DFT results

According to r²SCAN, Hf2Nb2WC5 (space group R3m) has a lattice constant a of 3.194 Å, a unit-cell parameter c of 39.04 Å, a mass density of 11.36 g/cc, a mean nearest-neighbour distance of 2.244 Å, a shortest C–neighbor distance in the first coordination shell of 2.204 Å and a maximum first-shell C–neighbour separation r$_{max}$ of 2.301 Å. At the r²SCAN level, FeMgSc$_2$ (space group P4/mmm, #123) (+1% biaxial strain in the (001) plane) shows a lattice constant a of 3.184 Å, a unit-cell parameter c of 7.679 Å, a mass density of 3.628 g/cc, a mean nearest-neighbour distance of 2.814 Å, a shortest Sc–neighbor distance in the first coordination shell of 2.690 Å and a maximum first-shell Sc–neighbour separation r$_{max}$ of 3.267 Å. At the r²SCAN level, MgO$_3$Sn$_2$ (space group Pmn2$_1$, #31) (+2% biaxial strain in the (001) plane) shows a lattice constant a of 3.397 Å, a unit-cell parameter b of 4.933 Å, a unit-cell parameter c of 14.02 Å, a mass density of 4.380 g/cc, a mean nearest-neighbour distance of 1.995 Å and a shortest Mg–neighbor distance in the first coordination shell of 1.913 Å. According to r²SCAN, Ca$_2$S$_6$SnZr (space group P2$_1$/c, #14) (+0.8% biaxial strain in the (001) plane) has a lattice constant a of 6.638 Å, a unit-cell parameter b of 7.091 Å, a unit-cell parameter c of 11.60 Å, a mass density of 3.563 g/cc, a mean nearest-neighbour distance of 2.609 Å and a shortest Zr–neighbor distance in the first coordination shell of 2.554 Å. According to r²SCAN, Al$_4$Co$_3$Rh (space group P4/mmm, #123) has a lattice constant a of 2.868 Å, a unit-cell parameter c of 11.44 Å, a mass density of 6.845 g/cc and a mean nearest-neighbour distance of 2.469 Å. At the HSE06+D3 level, GaSSeTl (space group P3m1, #156) shows a lattice constant a of 3.833 Å, a unit-cell parameter c of 8.236 Å, a mass density of 6.103 g/cc, a mean nearest-neighbour distance of 2.518 Å, a shortest Se–neighbor distance in the first coordination shell of 2.651 Å and a maximum first-shell Se–neighbour separation r$_{max}$ of 2.651 Å. According to GGA-PBEsol, Fe$_3$LaTa$_2$ (space group P4/mmm, #123) (spins ferromagnetic) has a lattice constant a of 3.035 Å, a unit-cell parameter c of 10.16 Å, a mass density of 11.86 g/cc and a mean nearest-neighbour distance of 2.611 Å. At the r²SCAN level, As$_2$Ga$_5$N$_2$P (space group R3m, #160) (-1.6% biaxial strain in the (0001) plane) shows a lattice constant a of 3.604 Å, a unit-cell parameter c of 45.49 Å, a mass density of 5.428 g/cc, a mean nearest-neighbour distance of 2.152 Å, a shortest P–neighbor distance in the first coordination shell of 2.279 Å and a maximum first-shell P–neighbour separation r$_{max}$ of 2.312 Å. At the GGA-PBEsol level, B$_2$Co$_3$Sc (space group P6/mmm, #191) shows a lattice constant a of 4.825 Å, a unit-cell parameter c of 2.953 Å, a mass density of 6.789 g/cc and a mean nearest-neighbour distance of 2.156 Å. In experiments on it, a = 4.889, c = 2.977 Å (diffraction). At the HSE level, Cd$_2$Se$_3$TeZn$_2$ (space group C2, #5) shows a lattice constant a of 13.35 Å, a unit-cell parameter b of 6.044 Å, a unit-cell parameter c of 6.051 Å, a mass density of 5.473 g/cc, a mean nearest-neighbour distance of 2.545 Å and a β (conventional cell) of 116.5 degrees. At the r²SCAN level, TiVMo2O6 (space group R3) (-2% uniaxial strain along [0001]) shows a lattice constant a of 4.949 Å, a unit-cell parameter c of 14.85 Å, a mass density of 6.118 g/cc, a mean nearest-neighbour distance of 1.996 Å, a shortest Ti–neighbor distance in the first coordination shell of 1.962 Å and a maximum first-shell Ti–neighbour separation r$_{max}$ of 2.111 Å. At the r²SCAN level, AsCr$_3$ (space group Pm$\bar{3}$n, #223) shows a lattice constant a of 4.535 Å, a mass density of 8.222 g/cc and a mean nearest-neighbour distance of 2.334 Å. At the r²SCAN level, ilmenite MgO$_3$Sn shows a lattice constant a of 5.266 Å, a unit-cell parameter c of 14.09 Å, a mass density of 5.623 g/cc and a mean nearest-neighbour distance of 2.040 Å. Experiment gives it a = 5.25, c = 14.09 Å (ilmenite, X-ray diffraction). At the r2SCAN+D3(BJ) level, TaPtS4 (space group P2/m) (at 0.5 GPa) shows a lattice constant a of 5.604 Å, a unit-cell parameter b of 3.503 Å, a unit-cell parameter c of 5.992 Å, a mass density of 7.119 g/cc, a mean nearest-neighbour distance of 2.420 Å and a shortest Pt–neighbor distance in the first coordination shell of 2.417 Å. At the r²SCAN level, Na2CuSnCl6 (space group R3) (at 0.5 GPa) shows a lattice constant a of 6.720 Å, a unit-cell parameter c of 17.97 Å, a mass density of 3.125 g/cc, a mean nearest-neighbour distance of 2.547 Å, a shortest Cu–neighbor distance in the first coordination shell of 2.448 Å and a maximum first-shell Cu–neighbour separation r$_{max}$ of 2.505 Å. At the r²SCAN level, UCdO4 (space group Cmmm) (+1.6% uniaxial strain along [001]) shows a lattice constant a of 6.841 Å, a unit-cell parameter b of 6.995 Å, a unit-cell parameter c of 3.583 Å, a mass density of 8.028 g/cc, a mean nearest-neighbour distance of 2.070 Å and a shortest U–neighbor distance in the first coordination shell of 1.935 Å. As measured, UCdO4 (Cmmm) has a = 6.849 Å (X-ray powder diffraction, on the paper's own axes).